Calculated properties

Formula & Space group & Case & Method & Remark & Result & experiment \\
\hline
barium fluoride BaF$_2$ & P6$_3$/mmc & - & SCAN0 & - & calculated minimum direct energy gap 9.412 eV & BaF2 (Fm-3m): smallest direct gap = 11.0 eV (far-UV reflectance) \\
Sr2Ca2SbBiO & I4mm & +2% uniaxial strain along [001] & PBEsol & - & lowest q = 0 optical phonon frequency ν$_{opt}$ (minus sign if imaginary) 61.95 cm^-1 & - \\
HfZrO4 & P2/c & - & HSE06 & - & calculated minimum direct energy gap 5.864 eV & - \\
intermetallic RuSn & Pm$\bar{3}$m & - & PET-OMAD-S (machine-learned potential) & - & compression modulus 175 GPa & - \\
zirconium sulfide ZrS & P4/nmm & +1.6% equibiaxial strain in (110), other strain components zero & rev-vdW-DF2 & doubtful & mean magnitude of the group velocity on the Fermi surface 4.613 10⁵ m/s & - \\
rubidium rhodium telluride RbRhTe$_2$ & R$\bar{3}$m & - & PBEsol & - & calculated minimum direct energy gap 0.581 eV & - \\
Ba$_3$OS$_2$ & P$\bar{3}$m1 & +1.6% [1$\bar{1}$00] uniaxial strain & HSE06 & - & calculated minimum direct energy gap 3.209 eV; ΔE vs. the undeformed cell 0.862 meV atom⁻¹; applied uniaxial stress (σ > 0 for tension) 0.596 GPa & - \\
calcium nickel fluoride CaNiF$_6$ & R$\bar{3}$ & +4.5% axial strain along [1$\bar{1}$00] at fixed cross-section & r2SCAN & without LO-TO splitting & top zone-centre optical mode 638 cm^-1 & - \\
Ti2RuMoC4 & P2/m & - & r2SCAN & - & D$_{calc}$ 7.037 g/cm³; average nearest-neighbour interatomic distance 2.137 Å; a 5.220 Å; unit-cell edge length b 3.111 Å; lattice parameter c 5.260 Å; β (conventional cell) 109.7 degrees & - \\
AgCuCdGeSe$_2$S$_2$ & C2 & - & PBEsol & - & aggregate shear-wave velocity V$_S$ 1.964 km/s; Debye temperature Θ$_D$ from the average sound velocity 233.8 K & - \\
Sn4Pb2SeTe5 & P3m1 & - & PET-OMat-S (machine-learned potential) & - & average volume per atom 32.8 Å3/atom & - \\
Al$_3$GaPNAs$_2$ & Amm2 & - & PBEsol & - & highest zone-center phonon frequency of the computed cell 594.2 cm^-1; enthalpy of mixing ΔH$_{mix}$ from the Amm2 end members Al$_3$GaN$_2$As$_2$ and Al$_3$GaP$_2$As$_2$ 87.10 meV atom⁻¹ & - \\
PdO2 & P-3m1 & - & r2SCAN+D3(BJ) & - & calculated band gap 1.12 eV & - \\
Ba2AgAuSb2 & Pc & +1% uniaxial strain along [100] & PBEsol & without LO-TO splitting & top zone-centre optical mode 166 cm^-1 & - \\
Cr3PtN & Pm-3m & - & HISS & - & density of states within about 0.4 eV of the Fermi energy 0.263 states/eV per atom; highest zone-center phonon frequency of the computed cell 756.1 cm^-1 & - \\
Na$_3$Li$_3$H$_4$At$_2$ & C222 & - & PET-MAD-S 1.6 (machine-learned potential) & - & aggregate shear-wave velocity V$_S$ 1.711 km/s; Debye temperature Θ$_D$ from the average sound velocity 216.4 K & - \\